Computed values

Q: What does r2SCAN meta-GGA give for WCrTc2 in Fm-3m?
A: The bulk modulus B0 is 270 GPa.

Task: estimate the r2SCAN+D4 result for bismuth triselenide in C2/m, #12.
Answer: bulk modulus B0 26 GPa
Experiment gives Bi2Se3 (rhombohedral tetradymite, R-3m) a bulk modulus of 53 GPa (300 K, high-pressure powder XRD).